DFT results

r2SCAN predicts that trigonal Ti3Ga2C2 (space group P-3m1) has a net magnetic moment μ of 0.00 μ_B/atom.
r2SCAN predicts that the (110) facet of tetragonal ReAlGe (space group I4mm) has a work function of 4.36 eV.
r2SCAN predicts that monoclinic Li2ZnGeO4 (lithium zinc germanate) (space group Pc) has a formation enthalpy of -2.04 eV atom⁻¹.
RPBE gives the (010) facet of monoclinic Ag2HgSnSe3S (space group Cm) (remark: relaxed again to a volume 11% larger than its try's) a ΔE_H (RPBE) of 0.36 eV.
r2SCAN gives the (-111) surface of In28Ga3AlO48 (space group P-1) an E_surf of 1.03 J/m².
HSE06 predicts that brownmillerite Sr2In2O5 has a V/N of 15.6 Å3/atom. Experiment gives it a volume of 15.46 Å³/atom (diffraction).
r2SCAN gives tetragonal HfNbN (space group P4/nmm) a V/N of 14.1 Å3/atom.
r²SCAN with the RPA's correction gives a neutral N vacancy in Mg2NbN3 (space group C2/c) a RPA-corrected E_f(V_N) of 3.39 eV.
r²SCAN+rVV10 gives the (001) facet of orthorhombic Cr3C2 (chrome carbide) (space group Cmcm) an E_surf of 2.55 J/m².
r2SCAN gives orthorhombic YSc2Si4 (space group Cmcm) a V/N of 18.4 Å3/atom.
r2SCAN predicts that monoclinic Ca3RuO6 (space group P21/c) has a max. atomic moment of 1.11 μ_B, a saturation magnetic polarisation Js of 0.18 T, a magnitude of the spin polarization at the Fermi level of 100 % and a ferromagnetic stabilization energy relative to the lowest competing magnetic order of 5 meV per magnetic atom.
r2SCAN gives C15b ZrNi5 a formation enthalpy of -0.30 eV atom⁻¹. Measurements on it find a formation enthalpy of -210 kJ/mol.
r²SCAN+U+rVV10 gives CsMo3Cl7 (space group P-31c) a V/N of 26.6 Å3/atom.
r²SCAN+rVV10 gives monoclinic CsAgZrTe3 (space group P21/m) a crystal density of 5.80 g/cm^3, an energy above the convex hull of competing phases of -7 meV/atom and an energy of cohesion of 3.86 eV atom⁻¹.
r2SCAN gives rhombohedral antimony(III) telluride a crystal density of 6.08 g/cm^3 and an energy of cohesion of 2.51 eV atom⁻¹. When it is measured, the density is 6.5 g/cm³ (300 K) and the cohesive energy is 2.53 eV per atom (heats of formation).
DD-RSH-CAM with spin-orbit coupling gives hexagonal K6HgS4 (space group P63mc) a calculated bandgap energy of 3.81 eV.